Computed values

formula  space group  system  experiment  theory  volume [Å³ per atom]
tetragonal Cd2SeS  #115  -  -  Stillinger-Weber (force field)  26
SrB6  Pm-3m  -0.8% uniaxial strain along [110]  -  vdW-DF-C09  11
orthorhombic Fe2Hg3Sn2  #62  -  -  DFT-PBE  23
Cd3HgSe4  P-43m  -  -  Stillinger-Weber (force field)  28
trigonal WMoS3Se  #156  at p = 3 GPa  -  DFT (LDA)  17
Cs2MnAs2O7  Cc  -  -  PBE+U  23
hexagonal La2O3  #164  +3% axial strain in the [11-20] direction  unstrained La2O3 (Ia-3): volume = 18.62 Å³/atom (diffraction)  DFT-PBE  17
monoclinic In2GeSiO7  #8  -  -  PET-MAD-S 1.6+D3(BJ) (machine-learned potential)  12
cubic GeTe  #216  -  GeTe (Fm-3m): volume = 26.81 Å³/atom (diffraction)  PW91  38
Pb2NbTiO6  R3m  -  -  DFT-PBEsol  13
tetragonal Hf2MnNi  #123  -  -  DFT-PBEsol  15
tetragonal CdPbO2  #123  -  -  DFT-PBE  16
hexagonal RuSi  #194  hexagonal wurtzite as starting point  -  DFT (LDA)  16
trigonal GeBi2Sb2Te7  #156  -  -  DFT (LDA)  31
monoclinic Pt3NiSi4  #6  -  -  DFT-PBE  15
trigonal Bi2O3  #164  at p = 1.5 GPa  Bi2O3 (P-421c) at ambient pressure: volume = 16.88 Å³/atom (diffraction)  PBE+D4  15